Simulation summary

| Formula | Symmetry | Case | lab value | Theory | Calculated energy band gap [eV] |
|---|---|---|---|---|---|
| Mn3Pt | Pm-3m | biaxial ε∥ = +3%, (110) plane | unstrained Mn3Pt (cubic L1_2, Pm-3m): band gap = 0 eV (metallic, no gap) | HSE06 hybrid DFT | 0.00 |
| ScYO3 | P21/m | - | ScYO3 (phase not stated): band gap = 5.8 eV (film, co-sputtered on Ge) | B3LYP | 5.26 |